MACE-MPA-0 (machine-learned potential) predicts that a Si atom occupying a P lattice site in thorium(IV) phosphide [#220] (1 in 16) has a substitution energy of 1.8 eV.
PET-MAD-S 1.6 (machine-learned potential) gives a Nb atom occupying a W lattice site in Rh9Sc2W [#123] (1 in 4) a substitution energy of -1.1 eV.
DFT (r2SCAN) gives a Ni atom occupying a Pd lattice site (4-fold site) in Pd3Te4 [#141] (1 in 12) a density of states within about 0.4 eV of the Fermi level of 0.552 states/eV per atom.
MACE-MPA-0 (machine-learned potential) predicts that ordered Mg1.5Zn1.5BN3 [#107] has a formation energy of -0.4 eV/atom.
hybrid DFT (HSE06) gives a (100) thin film of Pd2SnTi (about 8 Å thick ({110} on the underlying tetragonal axes), with Ni for the outermost Pd) (remark: doubtful) a work function of 4.1 eV.
DFT (r2SCAN) gives the neutral C interstitial in Al3AuSc2 [#166] (24-atom cell) a density of states within about 0.4 eV of the Fermi level of 0.540 states/eV per atom.
DFT-PBEsol gives Cd substituting for Ga in ScZnGaO4 [Imma] (1 in 4) (remark: doubtful) a net spin moment of the cell of 0.459 μB and a largest spin moment on one atom of 0.071 μB.
DFT (LDA) predicts that a (100)-oriented CaInMg surface [#129] (13.3 Å film) has a work function of 3.4 eV.
hybrid DFT (HSE06) predicts that the neutral Se self-interstitial in SeSr3Te2 [#164] (24-atom cell, from the pure elements) (remark: doubtful: it includes the strain energy of another functional's geometry) has a formation energy of 1.2 eV.
r²SCAN+D3(BJ)-ATM predicts that a neutral Sn vacancy (site 2 of 2) in ZrTiSn2Se8 [P3m1] (48-atom cell) (remark: doubtful: the moment doesn't fit the electron count, so bands are partly filled on this k-mesh) has a calculated gap between filled and empty levels of 0.000 eV.
hybrid DFT (HSE06) predicts that a (100)-oriented vanadium dioxide surface [#2] (4.6 Å film) has a calculated band gap of 2.7 eV. Experiment gives bulk VO2 (P-1) a band gap of 0.6 eV (infrared micro-reflectance and micro-ellipsometry).
hybrid DFT (HSE06) predicts that a sheet of Pt3SSe2Te3 [Cm] (1 layer) has a calculated band gap of 1.4 eV.
hybrid DFT (HSE06) gives a (11-20)-oriented Co2NiRh surface [#156] (3.8 Å film) (remark: doubtful: it includes the strain energy of another functional's geometry) a surface energy of 1.9 J/m2.
HISS+SOC predicts that a (100)-oriented ordered Sn0.5Ge0.5Te surface [#43] (15.1 Å film) has an ionization energy of 4.8 eV.
DFT (r2SCAN) predicts that Nb4Ru5Co [C2/m] has a formation energy of -0.2 eV/atom.
r²SCAN+rVV10+SOC predicts that the neutral H interstitial in CoRu3Sc4 [#139] (32-atom cell) has a density of states within about 0.4 eV of the Fermi level of 0.699 states/eV per atom.